Computed values

Mg2OsH6 [#225], (111) face, thickness t = 11.5 Å by HSE06@PBE => conduction band minimum below the vacuum level 1.4 eV
Ga4AlP5 [#82], (100) face, thickness t = 17.4 Å by HSE06@PBE => computed direct band gap 2.011 eV
HfNbS4 [#10] by PBE+D3(BJ) => density of states N(E) averaged over approximately E_F ± 0.2 eV 0.381 states/eV per atom
wurtzite ZnTe, neutral Zn on the Te site (Zn_Te), supercell of 36 atoms, under tellurium-rich conditions by PBE+D3 (remark: doubtful: it includes the strain energy of another functional's geometry) => formation energy E_f 4.6 eV
cubic BAs by DFT-PBE => unit cell dimension a 4.816 Å; vs measured: a = 4.777 Å
Ti2CN [#166], (10-10) face, thickness t = 4.4 Å by DFT-PBEsol => density of states N(E) averaged over approximately E_F ± 0.2 eV 0.756 states/eV per atom
orthorhombic GeS, 2D sheet, N = 3 layers by DFT (LDA) => VBM depth below vacuum 5.0 eV; vs measured: GeS (orthorhombic layered, Pnma): ionisation energy = 5.74 eV (XPS)
antiperovskite Ca3SnO [Pm-3m] by SevenNet-0 (machine-learned potential) => longitudinal sound speed in the polycrystalline material 5.026 km/s, isotropic aggregate V_S 2.861 km/s, Θ_D (elastic) 334.4 K
Ca3SnTa4O14 [R-3m] by SevenNet-0 (machine-learned potential) => volume per atom 13 Å^3/atom
CrCl3, substitutional Mg impurity at the Cr site (Mg_Cr) in a sheet, sublattice concentration 1/8 by revPBE (remark: doubtful: it includes the strain energy of another functional's geometry) => substitutional energy -0.7 eV
ScTlS2 [#194], (11-20) face, thickness t = 9.5 Å by DFT-PBE => conduction band minimum below the vacuum level 2.8 eV
cubic WO3, substitutional N impurity at the O site (N_O), sublattice concentration 1/24 by DFT-PBE (remark: doubtful: it includes the strain energy of another functional's geometry) => substitutional energy 4.7 eV
Ag3Sb [#59], (100) face, thickness t = 7.2 Å by DFT-PBEsol => avg. NN distance r_NN 2.882 Å, film thickness (nucleus to nucleus) 5.198 Å, minimum atomic pair distance r_min 2.795 Å
HgZnS2 [#156] by PET-OMat-S (machine-learned potential) => volume per atom 23 Å^3/atom
Nb2W [#69] by PET-MAD-S 1.6 (machine-learned potential) => E_f 0.0 eV atom⁻¹
Si3GeC2 [#9], (010) face, thickness t = 15.1 Å by rSCAN (remark: doubtful: it includes the strain energy of another functional's geometry) => specific surface energy 1.5 J m-2